DFT results

Formula & Space group & System & lab value & Method & Volume per atom [Å³ per atom] \\
\hline
Nb$_{6}$CP$_{5}$ & P2/m & under an applied pressure of 9 GPa & - & CHGNet 0.3.0 (machine-learned potential) & 14.6 \\
L12 TiPd$_{3}$ & - & - & volume = 13.94 Å³/atom (diffraction) & DFT (PBEsol) & 14.4 \\
NaMnInF6 & P321 & - & - & PBE+U & 14.4 \\
cubic In$_{2}$Ge$_{2}$O$_{7}$ & - & - & In2Ge2O7 (C2/m): volume = 12.54 Å³/atom (diffraction) & CHGNet 0.3.0 (machine-learned potential) & 11.0 \\
KNaTa$_{2}$S$_{6}$ & P4/mmm & - & - & RPBE & 23.2 \\
In$_{3}$PSb$_{2}$ & I4/mmm & under an applied pressure of 1 GPa & - & DFT (r2SCAN) & 25.5 \\
SbGaP$_{2}$ & P3m1 & under an applied pressure of 6 GPa & - & vdW-DF2 & 25.6 \\
InMo$_{3}$ & Fm-3m & - & - & PET-MAD-S 1.6 (machine-learned potential) & 16.7 \\
TiSi & Cmmm & - & - & DFT (PBE) & 14.6 \\
rhombohedral FeF3 & R-3c & - & volume = 12.98 Å³/atom (diffraction) & DFT (PBEsol) & 13.0 \\
KMn$_{11}$O$_{17}$ & R3m & - & - & PBE+U & 13.5 \\
TiHf$_{2}$NbO$_{8}$ & Cmm2 & - & - & DFT (r2SCAN) & 11.8 \\
BAl$_{5}$N$_{5}$P & P3m1 & ε_[0001] = +1.6%, uniaxial & - & PET-OMat-S (machine-learned potential) & 11.1 \\
Ni & Fm-3m & - & volume = 10.94 Å³/atom (293 K, diffraction) & DFT (PBEsol) & 10.4 \\
ordered Sn$_{0.125}$Si$_{0.875}$ & R3 & - & - & GFN1-xTB (tight binding) & 20.5 \\
Ga$_{6}$AlP$_{4}$As$_{3}$ & R3m & - & - & WC & 21.6 \\
GeC & P6$_{3}$/mmc & - & - & MACE-MPA-0 (machine-learned potential) & 11.5 \\
GeSc$_{2}$Se$_{2}$Te$_{2}$ & Imm2 & ε_[001] = -1%, uniaxial & - & CHGNet 0.3.0 (machine-learned potential) & 26.8 \\
ThRh$_{2}$ & P6$_{3}$/mmc & under an applied pressure of 1.5 GPa & ThRh2 (P63/mmc) at ambient pressure: volume = 18.09 Å³/atom (diffraction) & PET-OMat-S (machine-learned potential) & 19.1 \\
BAlAsSb & R3m & - & - & WC & 20.5 \\
hexagonal Y$_{2}$O$_{2}$S & - & biaxially strained by +1% in the (11-20) plane & - & PET-OMat-S (machine-learned potential) & 16.8 \\
HfPtS$_{4}$ & P2/m & ε_[001] = +0.8%, uniaxial & - & MACE-MPA-0+D3(BJ) (machine-learned potential) & 20.0 \\
Ba$_{2}$BiTaO$_{6}$ & Pmm2 & biaxially strained by +3% in the (001) plane & - & DFT (PBE) & 18.4 \\
B1 ErAs & - & - & volume = 23.54 Å³/atom (diffraction) & MACE-MPA-0 (machine-learned potential) & 24.0 \\